Computed values

| formula | symmetry | case | method | remark | result | observed |
|---|---|---|---|---|---|---|
| ordered In<sub>0.75</sub>Ga<sub>0.25</sub>Se | No. 156 | uniaxially strained by +2% along [11-20] | SevenNet-l3i5+D3(BJ) (machine-learned potential) | - | strain energy per atom 1.554 meV per atom; uniaxial tensile stress (negative in compression) 0.866 GPa | - |
| PbSrTi<sub>2</sub>O<sub>6</sub> | No. 123 | lattice parameters set to BaSrTi<sub>2</sub>O<sub>6</sub> values | GGA-PBEsol | - | lowest zone-centre optic mode frequency (negative when imaginary) -162.2 cm-1 | - |
| ZnSiO<sub>3</sub> | No. 12 | uniaxially strained by +1% along [010] | PET-MAD-S 1.6+D3(BJ) (machine-learned potential) | - | lowest zone-centre optic mode frequency (negative when imaginary) 110.4 cm-1 | - |
| ordered In<sub>0.5</sub>GaAl<sub>0.5</sub>O<sub>3</sub> | No. 146 | - | GGA-PBEsol | - | Voigt–Reuss–Hill shear modulus 89.58 GPa; polycrystalline Young's modulus (Hill) 234.5 GPa; second-order elastic constant C<sub>11</sub> 363.0 GPa; second-order elastic constant C<sub>12</sub> 167.0 GPa; second-order elastic constant C<sub>13</sub> 120.6 GPa | - |
| TiAlO3 | R3c | - | PET-OMat-S (machine-learned potential) | without LO-TO splitting | highest phonon wavenumber at q = 0 (without LO–TO splitting) 642 cm-1 | - |
| MgSn2CdS4 | Cmmm | at 4 GPa | r²SCAN | - | DOS within ~0.2 eV of E<sub>F</sub> 0.130 states/eV per atom | - |
| BiSbTe<sub>3</sub> | No. 160 | -1.5% equibiaxial strain in (0001) | PBE+D3(BJ) | - | theoretical electronic band gap 0.2 eV | - |
| α-PbO2-type SnO<sub>2</sub> | - | - | GGA-PBEsol | - | atomic volume 12 Å³ per atom | SnO2 (P42/mnm): volume 11.91 Å³/atom (diffraction) |
| Zr2NbN3 | Immm | - | GGA-PBEsol | - | density ρ 7.740 g/cm^3; mean nearest-neighbour distance 2.237 angstrom; lattice parameter a 3.181 angstrom; length of lattice vector b 4.488 angstrom; c-axis length 9.539 angstrom; average Zr-site bond length (6 nearest neighbors) 2.247 angstrom | - |
| WN | No. 216 | - | SCAN | doubtful: it includes the strain energy of another functional's geometry | energy relative to wurtzite 335.2 meV per atom | - |
| CoPt<sub>2</sub>Ni | No. 119 | - | GGA-PBE | - | DOS within ~0.2 eV of E<sub>F</sub> 1.145 states/eV per atom; Fermi-surface average of v<sub>F</sub> 2.977 10⁵ m/s; spin polarisation of the electronic states near the Fermi level -59.52 %; maximum site-projected spin moment 1.923 μ_B | - |
| TiVO<sub>4</sub> | No. 113 | +1.5% equibiaxial strain in (001) | LAK | - | DOS within ~0.4 eV of E<sub>F</sub> 0.256 states/eV per atom; spin polarisation of the electronic states near the Fermi level 99.42 %; maximum site-projected spin moment 0.991 μ_B | - |
| MoSn<sub>2</sub> | No. 180 | +1.6% equibiaxial strain in (0001) | HSE | doubtful: the step to a band edge, which was taken from another method's bands, may not hold here | theoretical electronic band gap 0.6 eV | - |
| B<sub>12</sub>GeC<sub>2</sub> | No. 8 | uniaxially strained by +2.4% along [001] | HSE06@PBE | - | theoretical minimum vertical band gap 2.922 eV | - |
| WC | No. 186 | +1.2% equibiaxial strain in (0001) | GGA-PBE | - | DOS within ~0.2 eV of E<sub>F</sub> 0.478 states/eV per atom; strain energy per atom 6.373 meV per atom; average in-plane stress (σ<sub>xx</sub> + σ<sub>yy</sub>)/2 (tensile > 0) 6.938 GPa | - |
| Cu<sub>3</sub>NbSe<sub>3</sub>S | No. 160 | under biaxial strain of +2% in the (11-20) plane, other dimensions fixed | RPBE | doubtful | electron band mass 1.11 m₀ | - |